Calculated properties

LDA gives the (100) surface plane of tetragonal BiO2TeY (space group I4mm) (film thickness 5.8 Å) a surface energy γ of 1.2 J/m².
PBEsol+D3 predicts that the (110) surface plane of zinc-blende SZn (film thickness 3.9 Å) has a surface energy γ of 0.7 J/m².
HSE06@PBE gives WZ InP a calculated minimum direct band gap of 1.325 eV. Experiment gives InP (P63mc) a band gap of 1.42 eV (nanostructure, 300 K, photoluminescence).
HSE06@PBE gives the (11-20) surface plane of rhombohedral AgF4La (space group R-3m) (film thickness 6.2 Å) an E_vac − E_CBM of 2.4 eV.
PBE gives B-site Al (Al_B) in a sheet of BSb (1 out of 16) an IP of 4.8 eV.
PBEsol predicts that the (010) surface plane of monoclinic HfTi (space group Cm) (film thickness 6.1 Å) has a calculated E_gap of 0.0 eV.
PBEsol gives the (110) surface of Re2AlB2 (space group Cmmm) (5.9 Å film) a calculated E_gap of 0.0 eV.
HSE06@PBE gives the (010) surface plane of orthorhombic N2OSi2 (space group Cmc2_1) (film thickness 5.5 Å) a calculated minimum direct band gap of 4.246 eV.
HSE06 gives a 2D sheet of In4S3Te a calculated E_gap of 2.6 eV.
PBE gives the (001) surface of Ni (space group Fm-3m) (3.5 Å film) a surface energy γ of 2.2 J/m². Experimentally, Ni (Fm-3m) has a mean surface energy of 2.28 J/m².
MACE-MPA-0+D3(BJ) (machine-learned potential) gives monoclinic C2Ge3O4Si (space group C2) a bulk modulus B0 of 83 GPa.
LAK predicts that the (11-20) surface plane of rhombohedral B2NP (space group R3m) (film thickness 7.3 Å) (remark: doubtful: it includes the strain energy of another functional's geometry) has a surface energy γ of 0.5 J/m².